Relaxed structures from a DFT study of Br on O's site in HfSiO4 (I41/amd)

They can include metastable forms and reference structures, such as a clean host or a free molecule. Learned potentials proposed many of the starting structures, and made any amorphous part.

A periodic cell (BrHf42O167Si42, atomic moments summing to 0.6 μB), relaxed in r2SCAN with forces of up to 0.25 eV/Å left:
252
Lattice="-13.1625 0 5.9708 -6.5812 -13.1625 0 3.2906 3.2906 14.927" pbc="T T T"
O -4.511 -8.191 0.309
Si -3.287 -4.937 0.738
O -6.583 -10.134 1.067
Br -6.583 -12.733 1.434
O -9.815 -12.728 1.827
O -3.273 -6.15 1.818
O -3.298 -3.725 1.823
Si -6.58 -4.892 2.239
Hf -3.277 -1.654 2.243
Si -6.584 -10.556 2.64
O -7.825 -8.083 2.644
O -5.338 -8.085 2.645
O -1.23 -1.835 2.667
O -5.357 -1.635 2.655
O -11.939 -11.518 3.319
O -7.8 -4.919 3.309
O -5.365 -4.923 3.313
O -7.82 -11.257 3.456
O -5.348 -11.257 3.456
Si -6.582 -8.265 3.717
Hf -9.871 -4.938 3.726
Hf -3.293 -4.934 3.729
Si -6.577 -1.651 3.73
Hf -9.866 -11.503 3.754
O -9.863 -2.869 4.132
O -3.26 -0.43 4.138
O -9.889 -9.427 4.151
O -9.899 -7 4.152
O -3.269 -6.997 4.152
O -3.314 -2.866 4.152
O -13.166 -9.478 4.806
O -13.164 -7.059 4.801
O -6.584 -7.013 4.802
O -6.584 -2.869 4.806
O -6.581 -0.438 4.812
O -0.001 -0.438 4.758
O -6.583 -9.387 4.952
Hf -13.173 -11.543 5.233
Si -9.882 -8.216 5.233
Hf -13.162 -5.034 5.192
Hf -6.585 -4.961 5.219
Si -9.871 -1.66 5.218
Si -3.289 -1.644 5.224
Hf -6.584 -11.526 5.306
O -17.675 -11.48 5.599
O -11.098 -11.521 5.644
O -11.097 -4.949 5.636
O -8.662 -4.943 5.63
O -4.51 -4.939 5.631
O -2.073 -4.929 5.638
O -8.667 -11.55 5.687
O -15.25 -11.53 5.65
O -15.237 -8.244 6.297
O -11.101 -8.24 6.31
O -8.675 -8.213 6.322
O -4.49 -8.212 6.319
O -11.095 -1.719 6.288
O -8.664 -1.641 6.305
O -4.509 -1.635 6.301
O -2.075 -1.645 6.307
Si -16.486 -11.513 6.716
Si -9.894 -11.527 6.738
Hf -13.166 -8.287 6.721
Hf -6.583 -8.218 6.731
Si -9.874 -4.947 6.713
Si -3.294 -4.933 6.709
Hf -13.161 -1.928 6.652
Hf -6.586 -1.661 6.712
O -13.168 -10.334 7.134
O -13.165 -6.249 7.134
O -6.587 -6.149 7.124
O -13.166 -3.876 7.103
O -6.589 -3.72 7.127
O -6.588 0.408 7.136
O -0.002 0.405 7.146
O -6.583 -10.322 7.171
O -16.487 -10.293 7.794
O -9.887 -10.308 7.813
O -9.88 -6.161 7.795
O -3.287 -6.147 7.789
O -9.864 -3.736 7.798
O -3.296 -3.718 7.791
O -9.93 0.429 7.797
O -3.32 0.423 7.817
Si -13.173 -11.543 8.219
Hf -16.451 -8.215 8.207
Hf -9.872 -8.232 8.216
Hf -3.289 -8.227 8.199
Si -13.164 -5.055 8.227
Si -6.586 -4.935 8.203
Hf -9.885 -1.662 8.21
Hf -3.296 -1.642 8.209
Si -0.001 1.62 8.235
O -14.378 -8.256 8.628
O -11.944 -8.261 8.634
O -7.801 -8.231 8.632
O -5.359 -8.228 8.63
O -11.934 -1.839 8.637
O -5.372 -1.653 8.619
O -1.218 -1.653 8.621
O -7.808 -1.649 8.622
O -14.393 -11.526 9.29
O -11.957 -11.53 9.298
O -14.379 -4.981 9.293
O -11.946 -4.986 9.291
O -7.798 -4.944 9.287
O -5.368 -4.937 9.277
O -1.219 1.619 9.306
O 1.22 1.618 9.302
Hf -16.465 -11.506 9.724
Si -13.163 -8.251 9.708
Si -6.579 -8.233 9.704
Hf -9.869 -4.943 9.7
Hf -3.293 -4.928 9.68
Si -13.163 -1.71 9.696
Si -0.001 -1.653 9.698
Si -6.589 -1.649 9.697
Hf -3.296 1.647 9.71
O -16.44 -9.429 10.125
O -9.866 -9.446 10.127
O -9.869 -7.013 10.118
O -3.287 -7 10.095
O -9.851 -2.873 10.124
O -3.293 -2.853 10.107
O -9.906 -0.436 10.106
O -3.293 -0.423 10.116
O -13.164 -9.46 10.792
O -6.579 -9.448 10.785
O -13.162 -7.03 10.784
O -6.581 -7.015 10.782
O -13.163 -2.885 10.823
O -6.587 -2.864 10.776
O -6.588 -0.433 10.778
O 0.004 -0.439 10.782
Si -16.444 -8.213 11.201
Si -9.868 -8.226 11.2
Si -3.289 -8.222 11.16
Hf -13.163 -4.953 11.205
Hf -6.585 -4.938 11.184
Si -9.879 -1.648 11.192
Si -3.294 -1.638 11.189
Hf -6.583 1.637 11.198
Hf 0.005 1.64 11.2
O -15.234 -11.522 11.613
O -11.089 -4.943 11.607
O -8.655 -4.945 11.604
O -4.51 -4.9 11.579
O -2.072 -4.9 11.58
O 2.078 1.629 11.604
O -4.506 1.651 11.611
O -2.071 1.655 11.612
O -17.664 -11.556 11.656
O -4.503 -8.209 12.242
O -15.227 -8.226 12.281
O -11.084 -8.226 12.28
O -8.652 -8.223 12.283
O -11.092 -1.649 12.276
O -8.66 -1.635 12.269
O -4.51 -1.628 12.268
O -2.075 -1.632 12.266
Si -3.292 -4.883 12.645
Hf -13.157 -8.238 12.691
Hf -6.585 -8.224 12.688
Si -9.871 -4.94 12.682
Hf -13.164 -1.67 12.683
Hf -0.003 -1.651 12.678
Hf -6.587 -1.645 12.679
Si -9.856 1.632 12.708
Si -3.288 1.666 12.685
O -13.157 -10.306 13.104
O -6.564 -10.302 13.108
O -13.158 -6.161 13.098
O -6.58 -6.144 13.09
O -13.159 -3.731 13.114
O -6.59 -3.714 13.087
O -6.578 0.427 13.1
O -0.006 0.423 13.09
O -3.291 -6.099 13.708
O -3.292 -3.669 13.732
O -16.44 -10.309 13.777
O -9.867 -10.285 13.768
O -9.868 -6.153 13.766
O -9.87 -3.724 13.759
O -9.846 0.42 13.79
O -3.286 0.452 13.766
Hf -3.29 -8.144 14.081
Hf -9.863 -8.22 14.188
Si -13.159 -4.95 14.183
Si -6.584 -4.927 14.169
Hf -9.872 -1.653 14.177
Hf -3.291 -1.594 14.167
Si -6.574 1.642 14.182
Si 0.003 1.635 14.175
O -14.373 -8.231 14.594
O -11.939 -8.231 14.596
O -7.784 -8.229 14.607
O -5.358 -8.186 14.556
O -11.946 -1.656 14.592
O -7.798 -1.649 14.585
O -5.365 -1.633 14.588
O -1.212 -1.637 14.584
O -5.362 -4.897 15.236
O 1.226 1.575 15.245
O -14.378 -4.948 15.254
O -11.943 -4.948 15.26
O -7.797 -4.935 15.252
O -7.788 1.641 15.262
O -5.357 1.647 15.259
O -1.206 1.66 15.262
Hf -3.29 -4.801 15.61
Si -13.158 -8.232 15.673
Si -6.549 -8.216 15.672
Hf -9.867 -4.944 15.665
Si -6.584 -1.64 15.665
Hf -9.864 1.634 15.679
Hf -3.282 1.671 15.675
O -16.45 -9.449 16.075
O -9.867 -9.436 16.09
O -9.869 -7.011 16.089
O -9.87 -2.877 16.075
O -3.29 -2.785 16.053
O -9.87 -0.443 16.09
O -3.285 -0.385 16.088
O -6.55 -6.996 16.749
O -13.165 -2.87 16.746
O -6.594 -2.852 16.748
O -6.585 -0.425 16.745
O -13.159 -9.445 16.756
O -13.158 -7.015 16.751
Si -9.866 -8.224 17.172
Hf -13.161 -4.942 17.158
Hf -6.58 -4.92 17.16
Si -9.871 -1.665 17.157
Hf -6.577 1.644 17.164
O -11.088 -4.957 17.571
O -8.657 -4.952 17.57
O -8.651 1.628 17.57
O -4.503 1.654 17.578
O -15.236 -8.21 18.213
O -11.087 -1.685 18.236
O -8.659 -1.681 18.24
O -11.085 -8.235 18.251
Si -9.872 -4.979 18.646
Si -9.867 1.643 18.648
Hf -13.156 -8.228 18.658
O -13.163 -6.15 19.06
O -13.152 -3.721 19.06
O -6.595 2.857 19.077
O -9.87 0.37 19.692
O -9.868 2.848 19.722
Si -13.159 -4.935 20.142
O -11.941 -1.66 20.554

A periodic cell (BrHf16O63Si16, charge +1), relaxed in r2SCAN with forces of up to 0.17 eV/Å left:
96
Lattice="6.5812 -6.5812 5.9708 6.5812 6.5812 5.9708 -6.5812 -6.5812 5.9708" pbc="T T T"
O 1.205 -1.774 2.629
O -1.242 -1.872 2.674
Si -0.009 -1.694 3.716
Hf 3.313 1.649 3.742
O 3.29 -2.857 4.126
O 3.272 -0.428 4.13
O -0.02 -0.399 4.712
O 0.02 -2.86 4.848
Si 3.285 -1.645 5.212
Hf -0.019 -4.922 5.251
O -4.564 -4.948 5.629
O -2.112 -4.936 5.64
O 2.059 -4.937 5.639
O 4.487 -4.862 5.582
O 4.518 1.628 5.636
O 2.082 1.619 5.657
O 2.071 -1.638 6.291
O 4.51 -1.642 6.284
Hf 6.624 4.599 6.643
Si -3.34 -4.938 6.71
Si 3.287 -4.924 6.699
Hf -0.001 -1.658 6.7
Hf 6.581 -1.593 6.67
Si 3.3 1.625 6.722
O -0.012 -6.147 7.12
O -0.011 -3.717 7.14
O 6.636 -3.589 7.099
O 6.569 0.372 7.145
O 6.586 2.704 7.102
Br 6.246 -6.215 7.322
O -3.364 -6.152 7.796
O 3.324 -6.146 7.783
O -3.315 -3.718 7.784
O 3.291 -3.718 7.789
O 3.313 0.414 7.802
O 3.282 2.839 7.801
Hf 3.297 -8.255 8.2
Hf -3.302 -8.237 8.204
Si -0.004 -4.94 8.2
Hf 3.287 -1.648 8.204
Si 6.57 1.55 8.247
Si 6.596 -4.409 8.449
O -1.226 -8.217 8.595
O 1.218 -8.216 8.593
O -1.217 -1.658 8.605
O 1.215 -1.652 8.596
O 5.366 -1.659 8.641
O 7.802 -1.641 8.639
O -1.218 -4.96 9.279
O 1.214 -4.963 9.275
O 5.351 1.626 9.302
O 7.785 1.621 9.302
O 7.829 -4.717 9.384
O 5.346 -4.582 9.422
Si -0.004 -8.224 9.652
Hf 3.268 -4.927 9.709
Si 0.004 -1.648 9.674
Si 6.586 -1.6 9.718
Hf 3.288 1.64 9.702
Hf 9.848 1.646 9.697
O 3.236 -9.455 10.122
O 3.331 -7.014 10.087
O 3.243 -2.863 10.113
O 9.897 -2.866 10.105
O 3.277 -0.429 10.114
O 9.901 -0.427 10.128
O -0.003 -9.434 10.726
O -0.004 -7.022 10.747
O 0.021 -2.923 10.72
O 6.618 -2.803 10.823
O 0.006 -0.45 10.758
O 6.572 -0.389 10.787
Hf -0.012 -11.46 11.039
Si 3.291 -8.223 11.182
Hf -0.003 -5.009 11.151
Si 9.894 -1.658 11.19
Si 3.288 -1.648 11.185
Hf 6.578 -4.916 11.254
O 2.058 -4.965 11.598
O 4.493 -4.968 11.632
O 2.07 -8.19 12.256
O 4.508 -8.23 12.261
O 2.061 -1.681 12.259
O 11.121 -1.738 12.259
O 4.498 -1.643 12.267
O 8.681 -1.636 12.273
Si 3.27 -4.957 12.692
Hf 6.588 -1.625 12.669
O 6.578 -6.164 13.071
O 6.577 -3.718 13.09
O 3.262 -6.162 13.779
O 3.265 -3.731 13.759
Si 6.574 -4.949 14.14
Hf 3.293 -8.23 14.177
O 5.358 -4.941 15.214
O 7.787 -4.946 15.219

A periodic cell (BrHf16O63Si16, charge +1), relaxed in HSE06 with forces of up to 0.31 eV/Å left:
96
Lattice="6.5812 -6.5812 5.9708 6.5812 6.5812 5.9708 -6.5812 -6.5812 5.9708" pbc="T T T"
O -1.202 -1.77 2.63
O 1.235 -1.868 2.673
Si 0.008 -1.69 3.714
Hf 3.315 1.653 3.738
O 3.25 -0.437 4.119
O 3.345 -2.869 4.152
O 0.02 -0.403 4.711
O -0.022 -2.854 4.843
Hf 0.019 -4.922 5.25
Si 3.29 -1.642 5.211
O 4.56 -4.95 5.631
O -4.487 -4.865 5.586
O -2.065 -4.939 5.642
O 2.117 -4.937 5.643
O 4.52 1.617 5.63
O 2.093 1.613 5.663
O 2.077 -1.649 6.288
O 4.507 -1.61 6.283
Hf 6.541 4.605 6.646
Si -3.291 -4.925 6.7
Si 3.341 -4.939 6.71
Hf 0.001 -1.657 6.698
Hf 6.581 -1.596 6.673
Si 3.312 1.625 6.721
O 0.013 -6.142 7.122
O 0.011 -3.721 7.141
O 6.527 -3.597 7.103
O 6.594 0.374 7.148
O 6.577 2.702 7.104
Br 6.931 -6.213 7.328
O -3.327 -6.142 7.783
O 3.366 -6.147 7.796
O -3.291 -3.722 7.787
O 3.316 -3.723 7.782
O 3.32 0.423 7.806
O 3.318 2.847 7.786
Hf -3.301 -8.252 8.199
Hf 3.303 -8.235 8.203
Si 0.004 -4.939 8.2
Hf 3.287 -1.649 8.206
Si 6.594 1.55 8.247
Si 6.569 -4.405 8.454
O -1.215 -8.217 8.594
O 1.221 -8.219 8.596
O -1.212 -1.651 8.598
O 1.212 -1.658 8.606
O 7.792 -1.663 8.642
O 5.365 -1.645 8.641
O -1.21 -4.964 9.272
O 1.214 -4.961 9.276
O 5.382 1.62 9.3
O 7.807 1.626 9.3
O 5.339 -4.714 9.385
O 7.814 -4.579 9.421
Si 0.003 -8.227 9.652
Hf 3.268 -4.933 9.713
Si -0.004 -1.648 9.674
Si 6.576 -1.602 9.717
Hf 3.317 1.646 9.697
Hf 9.875 1.64 9.702
O 3.291 -9.435 10.1
O 3.309 -7.013 10.102
O 3.265 -2.862 10.108
O 9.92 -2.86 10.115
O 3.261 -0.431 10.128
O 9.886 -0.433 10.116
O 0.002 -9.432 10.725
O 0.003 -7.027 10.743
O -0.021 -2.921 10.716
O 6.544 -2.802 10.819
O -0.005 -0.457 10.76
O 6.59 -0.393 10.782
Hf 0.012 -11.465 11.042
Si 3.296 -8.226 11.182
Hf 0.004 -5.012 11.15
Si 3.267 -1.657 11.19
Si 9.876 -1.648 11.185
Hf 6.585 -4.916 11.255
O 2.065 -4.952 11.609
O 4.495 -4.962 11.63
O 2.075 -8.224 12.253
O 4.505 -8.218 12.26
O 2.044 -1.731 12.256
O 11.098 -1.678 12.256
O 4.477 -1.634 12.271
O 8.669 -1.642 12.264
Si 3.28 -4.955 12.693
Hf 6.574 -1.623 12.668
O 6.585 -6.16 13.074
O 6.585 -3.721 13.092
O 3.267 -6.163 13.771
O 3.298 -3.744 13.769
Si 6.589 -4.948 14.14
Hf 3.294 -8.23 14.174
O 5.38 -4.947 15.216
O 7.801 -4.942 15.211

A periodic cell (BrHf16O63Si16, charge -1), relaxed in HSE06 with forces of up to 0.23 eV/Å left:
96
Lattice="6.5812 -6.5812 5.9708 6.5812 6.5812 5.9708 -6.5812 -6.5812 5.9708" pbc="T T T"
O -1.228 -1.85 2.674
O 1.228 -1.849 2.674
Si 0 -1.738 3.726
Hf 3.25 1.66 3.739
O 3.313 -2.864 4.145
O 3.247 -0.432 4.127
O 0 -2.92 4.84
O -0.001 -0.475 4.758
Hf 0 -5.04 5.219
Si 3.28 -1.642 5.205
O -4.506 -4.904 5.614
O 4.506 -4.903 5.613
O 4.504 1.65 5.631
O -2.087 -4.951 5.652
O 2.087 -4.951 5.652
O 2.084 1.616 5.676
O 2.078 -1.651 6.287
O 4.505 -1.613 6.258
Hf 6.581 4.673 6.638
Si -3.317 -4.927 6.715
Si 3.317 -4.927 6.715
Hf 0 -1.691 6.696
Hf 6.581 -1.581 6.669
Si 3.302 1.645 6.725
O 6.582 -3.631 7.022
O 0 -6.152 7.118
O 0 -3.738 7.14
O 6.58 0.433 7.067
O 6.582 2.745 7.12
Br 6.579 -6.181 7.433
O -3.351 -6.138 7.794
O 3.351 -6.138 7.794
O -3.324 -3.709 7.784
O 3.323 -3.709 7.785
O 3.278 0.444 7.801
O 3.293 2.854 7.799
Hf -3.31 -8.232 8.203
Hf 3.31 -8.232 8.203
Si 0 -4.947 8.202
Hf 3.313 -1.617 8.198
Si 6.581 1.555 8.224
O -1.228 -8.21 8.612
O 1.227 -8.21 8.612
O -1.216 -1.663 8.607
O 1.216 -1.662 8.607
O 5.308 -1.371 8.598
O 7.854 -1.369 8.597
Si 6.582 -3.859 8.657
O -1.222 -4.961 9.268
O 1.221 -4.962 9.268
O 5.367 1.599 9.285
O 7.795 1.599 9.285
O 5.362 -4.714 9.412
O 7.8 -4.716 9.413
Si 6.582 -1.827 9.611
Si 0 -8.227 9.654
Hf 3.33 -4.921 9.71
Si 0 -1.645 9.671
Hf 3.29 1.642 9.707
Hf 9.871 1.642 9.707
O 3.267 -9.445 10.116
O 3.335 -7.013 10.097
O 3.31 -2.84 10.109
O 9.852 -2.84 10.109
O 3.229 -0.415 10.139
O 9.934 -0.415 10.14
O 0 -9.434 10.714
O 0 -7.018 10.737
O 0 -2.91 10.715
O 0 -0.462 10.764
O 6.581 -0.515 10.75
O 6.581 -2.835 11.002
Hf 0 -11.472 11.134
Si 3.301 -8.223 11.176
Hf 0 -4.984 11.15
Si 3.284 -1.638 11.192
Si 9.879 -1.639 11.192
Hf 6.581 -4.953 11.259
O 4.497 -4.965 11.647
O 2.077 -4.932 11.602
O 2.076 -8.194 12.228
O 4.503 -8.232 12.258
O 2.062 -1.719 12.255
O 11.101 -1.72 12.255
O 4.469 -1.609 12.291
O 8.693 -1.609 12.291
Si 3.279 -4.936 12.696
Hf 6.581 -1.646 12.671
O 6.581 -6.189 13.106
O 6.581 -3.75 13.167
O 3.304 -6.137 13.772
O 3.287 -3.727 13.769
Hf 3.268 -8.198 14.169
Si 6.581 -4.982 14.187
O 5.366 -4.973 15.254
O 7.796 -4.973 15.254

A periodic cell (BrHf16O63Si16, net moment 1 μB), relaxed in HSE06 with forces of up to 0.32 eV/Å left:
96
Lattice="6.5812 -6.5812 5.9708 6.5812 6.5812 5.9708 -6.5812 -6.5812 5.9708" pbc="T T T"
O -1.225 -1.847 2.664
O 1.223 -1.841 2.662
Si 0 -1.722 3.717
Hf 3.281 1.647 3.738
O 3.314 -2.869 4.141
O 3.253 -0.44 4.124
O -0.001 -0.452 4.742
O 0.002 -2.894 4.841
Hf -0.001 -4.98 5.235
Si 3.283 -1.649 5.206
O -2.09 -4.953 5.648
O 2.088 -4.954 5.648
O -4.515 -4.917 5.609
O 4.512 -4.911 5.608
O 4.511 1.63 5.632
O 2.086 1.601 5.672
O 2.077 -1.654 6.287
O 4.505 -1.622 6.268
Hf 6.582 -1.585 6.642
Hf 6.583 4.657 6.638
Si -3.321 -4.939 6.71
Si 3.318 -4.938 6.709
Hf 0 -1.683 6.696
Si 3.306 1.626 6.724
O 6.586 -3.606 7.039
O -0.001 -6.155 7.117
O 0 -3.737 7.137
O 6.58 0.402 7.108
O 6.582 2.73 7.109
Br 6.567 -6.155 7.43
O -3.352 -6.149 7.792
O 3.351 -6.149 7.791
O -3.317 -3.722 7.781
O 3.314 -3.722 7.782
O 3.306 0.421 7.802
O 3.295 2.84 7.795
Hf -3.309 -8.244 8.198
Hf 3.309 -8.244 8.197
Si 0 -4.95 8.2
Hf 3.288 -1.644 8.2
Si 6.581 1.56 8.231
O -1.223 -8.219 8.597
O 1.223 -8.218 8.597
Si 6.583 -3.987 8.613
O -1.212 -1.665 8.603
O 1.212 -1.664 8.603
O 5.337 -1.542 8.618
O 7.826 -1.537 8.618
O -1.218 -4.963 9.269
O 1.218 -4.964 9.269
O 5.368 1.607 9.292
O 7.793 1.606 9.292
O 5.348 -4.685 9.416
O 7.815 -4.693 9.413
Si 0 -8.229 9.645
Hf 3.3 -4.934 9.708
Si 6.582 -1.706 9.678
Si 0 -1.649 9.674
Hf 3.294 1.636 9.704
Hf 9.867 1.636 9.704
O 3.264 -9.451 10.113
O 3.33 -7.022 10.094
O 3.275 -2.858 10.109
O 9.885 -2.859 10.108
O 3.252 -0.433 10.126
O 9.914 -0.432 10.127
O 0 -9.434 10.712
O 0 -7.021 10.732
O 0.001 -2.915 10.714
O 0 -0.461 10.762
O 6.58 -0.459 10.763
O 6.584 -2.825 10.902
Hf -0.001 -11.478 11.101
Si 3.298 -8.23 11.176
Hf 0 -4.989 11.15
Si 3.28 -1.652 11.188
Si 9.884 -1.653 11.188
Hf 6.581 -4.962 11.258
O 2.07 -4.953 11.602
O 4.495 -4.981 11.643
O 2.077 -8.2 12.239
O 4.505 -8.237 12.257
O 2.061 -1.711 12.257
O 11.102 -1.716 12.257
O 4.482 -1.634 12.272
O 8.682 -1.632 12.272
Si 3.274 -4.955 12.695
Hf 6.582 -1.641 12.672
O 6.581 -6.184 13.095
O 6.581 -3.745 13.12
O 3.276 -6.159 13.773
O 3.284 -3.741 13.765
Hf 3.293 -8.225 14.171
Si 6.581 -4.969 14.166
O 5.366 -4.963 15.234
O 7.795 -4.963 15.234

A periodic cell (BrHf16O63Si16, charge +1), relaxed in DD-RSH-CAM with forces of up to 0.39 eV/Å left:
96
Lattice="6.5812 -6.5812 5.9708 6.5812 6.5812 5.9708 -6.5812 -6.5812 5.9708" pbc="T T T"
O -1.194 -1.77 2.632
O 1.227 -1.85 2.672
Si 0.008 -1.692 3.714
Hf 3.318 1.657 3.741
O 3.26 -0.443 4.122
O 3.338 -2.861 4.152
O 0.017 -0.414 4.713
O -0.017 -2.85 4.84
Si 3.292 -1.642 5.211
Hf 0.017 -4.923 5.25
O -4.48 -4.869 5.586
O -2.074 -4.939 5.643
O 2.126 -4.939 5.644
O 4.552 -4.941 5.629
O 4.515 1.618 5.633
O 2.103 1.616 5.667
O 2.087 -1.649 6.285
O 4.502 -1.613 6.282
Hf 6.541 4.584 6.632
Si -3.293 -4.924 6.699
Si 3.342 -4.937 6.71
Hf 0.002 -1.658 6.697
Hf 6.581 -1.593 6.676
Si 3.314 1.626 6.723
O 0.012 -6.136 7.124
O 0.011 -3.731 7.139
O 6.536 -3.588 7.129
O 6.577 2.694 7.108
O 6.593 0.378 7.152
Br 6.897 -6.194 7.315
O -3.331 -6.132 7.781
O 3.369 -6.139 7.793
O -3.294 -3.728 7.783
O 3.319 -3.731 7.781
O 3.32 0.43 7.804
O 3.321 2.838 7.787
Hf -3.297 -8.255 8.202
Hf 3.303 -8.239 8.204
Si 0.005 -4.94 8.198
Hf 3.287 -1.648 8.205
Si 6.592 1.549 8.246
Si 6.572 -4.405 8.463
O -1.205 -8.22 8.597
O 1.213 -8.22 8.599
O -1.204 -1.657 8.595
O 1.205 -1.662 8.603
O 7.785 -1.655 8.648
O 5.373 -1.639 8.648
O -1.2 -4.965 9.27
O 1.207 -4.963 9.274
O 5.388 1.616 9.299
O 7.797 1.621 9.299
O 5.349 -4.703 9.394
O 7.805 -4.59 9.427
Si 0.003 -8.228 9.654
Hf 3.268 -4.929 9.715
Si -0.003 -1.653 9.669
Si 6.578 -1.597 9.721
Hf 3.317 1.645 9.697
Hf 9.869 1.64 9.701
O 3.291 -9.427 10.103
O 3.307 -7.02 10.103
O 3.265 -2.855 10.109
O 9.914 -2.853 10.114
O 3.262 -0.441 10.129
O 9.889 -0.441 10.119
O 0.003 -9.427 10.725
O 0.004 -7.032 10.741
O -0.018 -2.917 10.711
O -0.006 -0.467 10.746
O 6.552 -2.79 10.818
O 6.59 -0.398 10.786
Hf 0.011 -11.46 11.019
Hf 0.004 -5.011 11.149
Si 3.295 -8.224 11.182
Si 3.267 -1.658 11.19
Si 9.878 -1.65 11.184
Hf 6.585 -4.916 11.263
O 2.072 -4.954 11.61
O 4.486 -4.961 11.634
O 2.082 -8.22 12.252
O 4.498 -8.219 12.256
O 2.052 -1.73 12.254
O 11.093 -1.69 12.253
O 4.469 -1.635 12.269
O 8.681 -1.64 12.263
Si 3.278 -4.955 12.693
Hf 6.576 -1.626 12.672
O 6.586 -6.152 13.078
O 6.586 -3.733 13.091
O 3.267 -6.155 13.77
O 3.289 -3.752 13.767
Si 6.588 -4.948 14.14
Hf 3.295 -8.229 14.174
O 5.383 -4.942 15.211
O 7.793 -4.939 15.207

A periodic cell (BrHf16O63Si16, charge -1), relaxed in DD-RSH-CAM with forces of up to 0.43 eV/Å left:
96
Lattice="6.5812 -6.5812 5.9708 6.5812 6.5812 5.9708 -6.5812 -6.5812 5.9708" pbc="T T T"
O -1.222 -1.842 2.678
O 1.222 -1.841 2.678
Si 0 -1.736 3.727
Hf 3.249 1.662 3.74
O 3.311 -2.856 4.146
O 3.25 -0.437 4.128
O 0 -2.913 4.837
O -0.001 -0.485 4.763
Hf 0 -5.039 5.217
Si 3.281 -1.641 5.205
O -4.499 -4.902 5.613
O 4.498 -4.901 5.613
O 4.499 1.65 5.634
O -2.095 -4.952 5.652
O 2.095 -4.952 5.652
O 2.093 1.617 5.682
O 2.086 -1.65 6.284
O 4.499 -1.612 6.254
Hf 6.581 4.673 6.634
Si -3.318 -4.926 6.714
Si 3.318 -4.926 6.714
Hf 0 -1.692 6.694
Hf 6.581 -1.582 6.672
Si 3.305 1.645 6.727
O 6.582 -3.625 7.037
O 0 -6.144 7.117
O 0 -3.746 7.14
O 6.581 0.436 7.072
O 6.581 2.742 7.121
Br 6.579 -6.177 7.421
O -3.35 -6.13 7.792
O 3.349 -6.13 7.792
O -3.325 -3.716 7.782
O 3.324 -3.716 7.783
O 3.284 0.45 7.801
O 3.299 2.847 7.799
Hf -3.312 -8.233 8.204
Hf 3.312 -8.233 8.203
Si 0 -4.947 8.201
Hf 3.315 -1.617 8.197
Si 6.581 1.556 8.222
O -1.221 -8.213 8.612
O 1.221 -8.213 8.612
O -1.209 -1.667 8.605
O 1.209 -1.666 8.605
O 5.314 -1.382 8.595
O 7.848 -1.381 8.595
Si 6.582 -3.866 8.664
O -1.213 -4.962 9.267
O 1.213 -4.962 9.267
O 5.374 1.599 9.282
O 7.788 1.599 9.282
O 5.368 -4.709 9.423
O 7.794 -4.711 9.424
Si 6.582 -1.83 9.612
Si 0 -8.227 9.653
Hf 3.332 -4.919 9.711
Si 0 -1.649 9.666
Hf 3.293 1.641 9.71
Hf 9.87 1.641 9.709
O 3.27 -9.437 10.117
O 3.332 -7.019 10.098
O 3.309 -2.834 10.11
O 9.853 -2.834 10.11
O 3.232 -0.423 10.141
O 9.931 -0.422 10.141
O 0 -9.427 10.712
O 0 -7.025 10.735
O 0 -2.905 10.714
O 6.581 -0.521 10.746
O 0 -0.471 10.752
O 6.581 -2.828 11.006
Hf 0 -11.465 11.128
Hf 0 -4.99 11.145
Si 3.301 -8.222 11.175
Si 3.281 -1.64 11.192
Si 9.881 -1.64 11.192
Hf 6.581 -4.948 11.267
O 2.082 -4.932 11.605
O 4.488 -4.964 11.653
O 2.082 -8.193 12.225
O 4.495 -8.231 12.255
O 2.066 -1.722 12.252
O 11.096 -1.723 12.252
O 4.459 -1.611 12.29
O 8.703 -1.611 12.29
Si 3.276 -4.936 12.697
Hf 6.581 -1.644 12.668
O 6.581 -6.182 13.11
O 6.581 -3.76 13.167
O 3.298 -6.131 13.772
O 3.282 -3.734 13.769
Hf 3.266 -8.198 14.168
Si 6.581 -4.982 14.188
O 5.374 -4.968 15.253
O 7.789 -4.968 15.253
